Calculated properties

With GGA-PBEsol, we obtain for Hf_Sr in SnSr₂O₄ [Cmce] (sublattice concentration 1/8) a calculated widest gap near the Fermi level of 1.919 eV and a calculated gap between filled and empty levels of 1.919 eV. In experiments on undoped SnSr2O4 (Cmce), the optical gap is 4.6 eV (roughly, at an unstated temperature, by optical absorption).

Calculations on Ge_Sb in tetradymite-type Sb₂SeTe₂ [R3̄m] (sublattice concentration 1/14) with HSE06+D3(BJ) (remark: doubtful: it includes the strain energy of another functional's geometry) yield a substitution energy of 0.4 eV.

Calculations on Zn substituting for Ag in PdAg3 [P63/mmc] (1 in 18) with r²SCAN yield a density of states within about 0.4 eV of the Fermi level of 0.243 states/eV per atom.

Calculations on the (101̄1) surface plane of AgPt₄ [R3̄m] (4.8 Å slab) with vdW-DF-C09 yield a density of states within about 0.2 eV of the Fermi level of 1.439 states/eV per atom.

Calculations on Mg_Al in AlGa₂N₂As [Imm2] (sublattice concentration 1/5) with LDA (remark: doubtful: it includes the strain energy of another functional's geometry) yield a substitution energy of -0.1 eV.

Calculations on the (101̄0) surface plane of Sn₃Ni₂IrLa₃ [P6̄2m] (19.2 Å slab) with r²SCAN yield a surface energy of 1.1 J/m2.

With HSE12s, we obtain for the (10-10) surface of TaMo7 [R-3m] (6.4 Å film) a work function of 4.0 eV.

With DSH, we obtain for Cr_V in wakefieldite (VYO₄) (sublattice concentration 1/8) (remark: doubtful) a calculated widest gap near the Fermi level of 4.745 eV. When undoped VYO4 (I41/amd) is measured, the optical gap is 4.0 eV (absorption edge, approximate).

With PBEsol+SOC, we obtain for Si_O in bromellite (BeO) (sublattice concentration 1/24) a calculated widest gap near the Fermi level of 3.106 eV and a calculated gap between filled and empty levels of 0.682 eV. Experimentally, undoped BeO (P63mc) has a band gap of 10.5 eV (300 K, average over anisotropy).

With r²SCAN, we obtain for the (110) surface plane of AgPd₃Ti₂ [P4/mmm] (8.0 Å slab) (remark: doubtful: it includes the strain energy of another functional's geometry) a surface energy of 1.7 J/m2.

Calculations on W substituting for Mo (site 2 of 2) in K2Mo3As3 [P-6m2] (1 in 12) with r2SCAN+SOC yield a density of states within about 0.4 eV of the Fermi level of 0.486 states/eV per atom.

Calculations on Cl_S in ordered Hf₂Se₀.₅S₀.₅ [P6̄m2] (sublattice concentration 1/4) with HSE yield a substitution energy of 2.2 eV.

With EV93, we obtain for the (110) surface plane of PdMoTi₂ [Fm3̄m] (8.8 Å slab) a work function of 3.9 eV.

Calculations on Cd substituting for Au (site 2 of 2) in MgAu6Ag [P-6m2] (1 in 18) with optB86b-vdW (remark: doubtful) yield a density of states within about 0.4 eV of the Fermi level of 0.325 states/eV per atom.

Calculations on Ba_La in TaLaSr₂O₆ [P2₁/c] (sublattice concentration 1/4) with HSE yield a calculated widest gap near the Fermi level of 4.723 eV, a calculated gap between filled and empty levels of 0.345 eV, a net spin moment of the cell of 1 μB and a largest spin moment on one atom of 0.257 μB.

Calculations on Al₅Cu₂AgCo₂ [Cm] with PET-OMat-S (machine-learned potential) (remark: without LO-TO splitting) yield a top optical phonon of 371 cm-1.